At the HSE06+D3 level, GaAlSe2 in P-6m2 shows a calculated electronic band gap of 1.97 eV.
At the r2SCAN level, Bi2TeO6 in Aea2 (-0.75% biaxial strain in the (001) plane) shows a lattice constant a of 5.344 Å, a unit-cell parameter b of 16.57 Å, a unit cell dimension c of 5.415 Å, a crystallographic density Dx of 8.886 g/cm3, an average distance from each atom to its closest neighbor of 2.047 Å and a shortest O–neighbor distance in the first coordination shell of 1.867 Å.
According to rMS-RPBEl, Au3AlSbBi in P21/m has an electronic DOS in a window of about ±0.4 eV centered on the Fermi energy of 0.359 states/eV per atom.
According to OFR2, HfTaGe in P4/nmm has a formation energy per atom of -0.58 eV atom⁻¹.
At the r2SCAN level, ReAu3Cu in C2/c (-3% biaxial strain in the (100) plane, other dimensions held) shows a magnetization M of 0.41 μB/atom.
At the PET-OMat-S (machine-learned potential) level, Co2Sn3 in C2/m shows a lowest Γ-point phonon frequency excluding acoustic modes (imaginary reported as negative) of 34.56 cm^-1.
At the rVV10 level, C5H5NTe3 in P-1 (at 1.5 GPa) shows a lattice constant a of 4.306 Å, a unit-cell parameter b of 7.027 Å, a unit cell dimension c of 13.33 Å, a crystallographic density Dx of 3.968 g/cm3, an average distance from each atom to its closest neighbor of 1.411 Å and a shortest N–neighbor distance in the first coordination shell of 1.378 Å.
According to PBEsol, CrRhPd6 in P4/mmm (-1% biaxial strain in the (110) plane) (remark: doubtful) has a magnetization M of 0.00 μB/atom.
According to HSE06, SrPtO3 in P6322 (on the lattice of CaPtO3) (remark: doubtful) has a conduction-band effective mass of 1.73 mₑ.
According to PBEsol, PtPd2Tl in P4/mmm (+0.8% biaxial strain in the (001) plane) has an electronic DOS in a window of about ±0.2 eV centered on the Fermi energy of 0.852 states/eV per atom, a mean magnitude of the group velocity on the Fermi surface of 3.387 10⁵ m/s, an elastic strain energy of 0.468 meV atom⁻¹ and an average in-plane stress (σxx + σyy)/2 (tensile > 0) of 0.881 GPa.
At the PBEsol level, Sn3Cu2AgS8 in R-3m shows an electronic DOS in a window of about ±0.4 eV centered on the Fermi energy of 0.311 states/eV per atom, a single-crystal elastic constant C11 of 127.7 GPa, a single-crystal elastic constant C12 of 69.84 GPa, a single-crystal elastic constant C13 of 27.89 GPa, a single-crystal elastic constant C33 of 37.90 GPa and a single-crystal elastic constant C44 of 2.35 GPa.
According to r2SCAN, Nb2Co4Al3 in P-3m1 has a bulk elastic modulus of 176 GPa.
According to PBEsol, YNbSe4 in I41/a (at 2 GPa) has a calculated electronic band gap of 0.28 eV.
According to r2SCAN, KAcFeH6 in P3m1 (remark: doubtful) has a mh* (harmonic average over directions) of 9.134 mₑ.
According to HSE06, Ga6AlAs6Sb in R3m (+3% biaxial strain in the (11-20) plane) has a calculated electronic band gap of 0.00 eV.
At the MEAM (force field) level, Co5Ni3 in Cmmm (+1.5% uniaxial strain along [100]) shows an elastic strain energy of 1.444 meV atom⁻¹ and a uniaxial tensile stress (negative in compression) of 2.811 GPa.
At the PBEsol level, Mg2SnS4 in I-42m (+2.4% biaxial strain in the (100) plane) shows an elastic strain energy of 2.808 meV atom⁻¹ and an average in-plane stress (σxx + σyy)/2 (tensile > 0) of 0.750 GPa.
At the Hartree-Fock level, ordered W0.75Mo0.25O3 in I4mm (remark: doubtful) shows an absorption index k at 589 nm of 0.000.
According to r2SCAN, ordered Sn0.125Ge0.125Si0.75 in I-4 has a calculated Eg^dir of 0.761 eV.
At the GLLB-SC level, CdGeCl6 in R-3 (remark: doubtful) shows a mh* (harmonic average over directions) of 1.918 mₑ.
At the LDA level, Ni9Al2Si in P4/mmm (at 3 GPa) shows an electronic DOS in a window of about ±0.4 eV centered on the Fermi energy of 0.964 states/eV per atom.
At the optB88-vdW level, C2H8IN in C2/m shows a volume per atom of 11.1 Å³/atom.
According to r2SCANh, wurtzstannite Cu2HgGeS4 (at 8 GPa) has a calculated electronic band gap of 1.38 eV. As measured, Cu2HgGeS4 (high-temperature orthorhombic, Pmn21) at ambient pressure has a band gap of 1.6 eV.
According to PBEsol, Ta2Co3NiSi4 in P-4m2 (on the lattice of Hf2Co3NiSi4) has a calculated electronic band gap of 0.00 eV.
According to PET-OMat-S (machine-learned potential), CaB6 in Pm-3m has a longitudinal wave velocity of the polycrystalline aggregate of 9.908 km s⁻¹, a polycrystalline shear wave velocity of 5.707 km s⁻¹ and a θD from elastic constants of 870.6 K. As measured, it has a Debye temperature of 700 K (diffraction, x-ray).
At the HSE06 level, CdSnBr6 in R-3 (on the lattice of CdOsBr6) shows a calculated Eg^dir of 2.070 eV.
At the HSE06+D3(BJ) level, BiTaS4 in C2/m shows an electronic DOS in a window of about ±0.2 eV centered on the Fermi energy of 0.050 states/eV per atom.
At the LDA level, PdV2Se6 in C2/m (remark: doubtful: it includes the strain energy of another functional's geometry) shows a formation energy per atom of -0.56 eV atom⁻¹.
At the PET-OMat-S (machine-learned potential) level, Ta4VW in Pmmm shows a formation energy per atom of -0.01 eV atom⁻¹.
At the DD-RSH-CAM level, ilmenite CdSnO3 in R-3 (+2% uniaxial strain along [11-20], other dimensions held) shows a calculated Eg^dir of 3.901 eV. Experimentally, unstrained CdSnO3 (ilmenite, R-3) has a band gap of 3.07 eV.
According to r2SCAN+D3(BJ), CH8AsN3O4 in P21/c (at 8 GPa) has a volume per atom of 7.3 Å³/atom. Experiment gives CH8AsN3O4 (P21/c) at ambient pressure a volume of 9.58 Å³/atom (295 K, diffraction).
According to PBEsol, In3AlGa2P3Sb3 in P31m has a G_VRH of 30.04 GPa, a Young's modulus (Voigt–Reuss–Hill average) of 76.94 GPa, a single-crystal elastic constant C11 of 102.7 GPa, a single-crystal elastic constant C12 of 41.09 GPa, a single-crystal elastic constant C13 of 28.72 GPa and a single-crystal elastic constant C33 of 123.2 GPa.